diamond cubic Si (Fd-3m) | GFN1-xTB (tight binding) | shear modulus (Hill average) 46.80 GPa | Young's modulus (Hill average) 118.4 GPa | elastic constant C11 129.1 GPa | elastic constant C12 61.46 GPa | elastic constant C44 58.19 GPa | Poisson's ratio (Hill average) 0.265; vs lab value: shear modulus 68.9 GPa, Young's modulus 179 GPa (single crystal, 298 K, whisker), C11 165.6 GPa (298 K), C12 63.5 GPa (single crystal, fitted to measured unstressed surface wave velocities, acoustic microscopy SAW velocities), C44 79.51 GPa (298 K), Poisson's ratio 0.22 (polycrystal, polysilicon)
Li2SeO4 (Cmcm, orthorhombic) | MACE-MPA-0 (machine-learned potential) | shear modulus (Hill average) 23.30 GPa | Young's modulus (Hill average) 61.14 GPa | Poisson's ratio (Hill average) 0.312 | longitudinal speed of sound in a polycrystal 5.127 km/s | transverse speed of sound in a polycrystal 2.681 km/s | elastic Debye temperature 395.9 K
wurtzite GaSb | RPBE (remark: doubtful) | shear modulus (Hill average) 26.43 GPa | Young's modulus (Hill average) 65.60 GPa | elastic constant C11 78.78 GPa | elastic constant C12 29.64 GPa | elastic constant C13 16.80 GPa | elastic constant C33 96.09 GPa; vs lab value: GaSb (F-43m): shear modulus 34.2 GPa (isotropic average of measured elastic constants); GaSb (zincblende, F-43m): Young's modulus 88 GPa (isotropic polycrystal average)
PbHfBa2O6 (P4/mmm, tetragonal) | MACE-MPA-0 (machine-learned potential) | shear modulus (Hill average) 71.14 GPa | Young's modulus (Hill average) 179.8 GPa | Poisson's ratio (Hill average) 0.264 | longitudinal speed of sound in a polycrystal 5.248 km/s | transverse speed of sound in a polycrystal 2.972 km/s | elastic Debye temperature 393.9 K
Ba2ZrSnO6 (P4/mmm) | SevenNet-l3i5 (machine-learned potential) | shear modulus (Hill average) 88.75 GPa | Young's modulus (Hill average) 221.7 GPa | elastic constant C11 267.1 GPa | elastic constant C12 98.63 GPa | elastic constant C13 81.33 GPa | elastic constant C33 268.1 GPa
TiRuSi4 (R-3m, rhombohedral) | MACE-MPA-0 (machine-learned potential) | shear modulus (Hill average) 39.28 GPa | Young's modulus (Hill average) 105.1 GPa | elastic constant C11 124.2 GPa | elastic constant C12 87.36 GPa | elastic constant C13 89.76 GPa | elastic constant C33 230.8 GPa
LaIn (Pm-3m, cubic), in the ThLa lattice | PET-OMat-S (machine-learned potential) | shear modulus (Hill average) 10.18 GPa | Young's modulus (Hill average) 27.55 GPa | elastic constant C11 35.19 GPa | elastic constant C12 29.50 GPa | elastic constant C44 22.09 GPa | Poisson's ratio (Hill average) 0.354
NiTiSi (P-62m, hexagonal) | SevenNet-0 (machine-learned potential) | shear modulus (Hill average) 38.98 GPa | Young's modulus (Hill average) 108.7 GPa | elastic constant C11 218.5 GPa | elastic constant C12 142.0 GPa | elastic constant C13 157.6 GPa | elastic constant C33 188.4 GPa
Al3SbAs2 (P3m1, trigonal), in the Ga3SbAs2 lattice | SevenNet-0 (machine-learned potential) | shear modulus (Hill average) 24.19 GPa | Young's modulus (Hill average) 63.57 GPa | elastic constant C11 91.31 GPa | elastic constant C12 39.96 GPa | elastic constant C13 37.33 GPa | elastic constant C33 101.4 GPa
Al3In3P5As (P3m1, trigonal) | GFN1-xTB (tight binding) | shear modulus (Hill average) 26.42 GPa | Young's modulus (Hill average) 70.02 GPa | elastic constant C11 103.0 GPa | elastic constant C12 49.46 GPa | elastic constant C13 41.27 GPa | elastic constant C33 131.6 GPa
Mg2HfSiO6 (R3) | SevenNet-0 (machine-learned potential) | shear modulus (Hill average) 82.17 GPa | Young's modulus (Hill average) 209.5 GPa | elastic constant C11 323.0 GPa | elastic constant C12 139.0 GPa | elastic constant C13 73.49 GPa | elastic constant C33 221.7 GPa
rock-salt GeSe (Fm-3m) | rev-vdW-DF2 | shear modulus (Hill average) 43.42 GPa | Young's modulus (Hill average) 104.1 GPa | elastic constant C11 158.8 GPa | elastic constant C12 6.98 GPa | elastic constant C44 29.33 GPa | Poisson's ratio (Hill average) 0.199
AlCoZr6Sb (P-62c, hexagonal) | MACE-MPA-0 (machine-learned potential) (remark: doubtful: it relaxed to a cell whose proportions differ from the given one's by over 8%) | shear modulus (Hill average) 47.85 GPa | Young's modulus (Hill average) 125.1 GPa | highest zone-centre vibration of the computed cell 248.3 cm⁻¹ | energy relative to the P-6 order 0.309 meV/atom
InSc2YN4 (P4mm, tetragonal) | PET-MAD-S 1.6 (machine-learned potential) | shear modulus (Hill average) 119.7 GPa | Young's modulus (Hill average) 290.4 GPa | elastic constant C11 353.7 GPa | elastic constant C12 67.68 GPa | elastic constant C13 104.2 GPa | elastic constant C33 265.5 GPa
CdKCl3 (Pm-3m, cubic) | PBEsol+D3 | shear modulus (Hill average) 17.07 GPa | Young's modulus (Hill average) 45.10 GPa | elastic constant C11 81.58 GPa | elastic constant C12 22.09 GPa | elastic constant C44 11.57 GPa
Cs2AuSbI6 (P4/mmm) | MACE-MPA-0 (machine-learned potential) | shear modulus (Hill average) 7.20 GPa | Young's modulus (Hill average) 18.71 GPa | elastic constant C11 44.60 GPa | elastic constant C12 11.68 GPa | elastic constant C13 10.20 GPa | elastic constant C33 12.89 GPa
ScIn3Cu4O8 (P2/m, monoclinic) | MACE-MPA-0 (machine-learned potential) | shear modulus (Hill average) 32.39 GPa | Young's modulus (Hill average) 88.63 GPa | Poisson's ratio (Hill average) 0.368 | longitudinal speed of sound in a polycrystal 5.226 km/s | transverse speed of sound in a polycrystal 2.387 km/s | elastic Debye temperature 331.7 K
TiMg4N4 (P-43m, cubic) | PET-MAD-S 1.6 (machine-learned potential) | shear modulus (Hill average) 82.75 GPa | Young's modulus (Hill average) 204.7 GPa | elastic constant C11 246.5 GPa | elastic constant C12 71.10 GPa | elastic constant C44 79.60 GPa | Poisson's ratio (Hill average) 0.237
ZnNiO2 (P-4m2, tetragonal) | rigid-ion Morse (force field) (remark: not the ground state; doubtful: it relaxed to a cell whose proportions differ from the given one's by over 8%) | shear modulus (Hill average) 35.72 GPa | Young's modulus (Hill average) 99.16 GPa | highest zone-centre vibration of the computed cell 624.9 cm⁻¹
PtTlCsCl3Br3 (R3m, rhombohedral) | PET-MAD-S 1.6 (machine-learned potential) | shear modulus (Hill average) 5.63 GPa | Young's modulus (Hill average) 14.91 GPa | elastic constant C11 24.88 GPa | elastic constant C12 9.98 GPa | elastic constant C13 9.63 GPa | elastic constant C33 19.74 GPa
cubic ZrPbO3 (Pm-3m, cubic) | TPSS | shear modulus (Hill average) 82.10 GPa | Young's modulus (Hill average) 211.3 GPa | elastic constant C11 322.0 GPa | elastic constant C12 87.06 GPa | elastic constant C44 64.39 GPa; vs lab value: C11 212.3 GPa (cubic perovskite, single crystal, paraelectric phase, about 151 K above the antiferroelectric transition, Brillouin light scattering), C44 71.3 GPa (cubic perovskite, single crystal, paraelectric phase, about 151 K above the antiferroelectric transition, Brillouin light scattering)
GaP (F-43m), on the lattice of InP | DFT-r2SCAN | shear modulus (Hill average) 37.84 GPa | Young's modulus (Hill average) 71.94 GPa | elastic constant C11 69.48 GPa | elastic constant C12 -2.00 GPa | elastic constant C44 39.30 GPa; vs lab value: unstrained GaP (zincblende, F-43m): shear modulus 58 GPa (isotropic polycrystal average), Young's modulus 142.9 GPa (isotropic polycrystal average)
FePtPd (P3m1) | PET-OMat-S (machine-learned potential) (remark: not the ground state) | shear modulus (Hill average) 71.21 GPa | Young's modulus (Hill average) 186.9 GPa | elastic constant C11 282.8 GPa | elastic constant C12 121.8 GPa | elastic constant C13 97.25 GPa | elastic constant C33 294.4 GPa
Ag5In3O4 (C2/m, monoclinic) | SevenNet-0 (machine-learned potential) | shear modulus (Hill average) 5.85 GPa | Young's modulus (Hill average) 16.84 GPa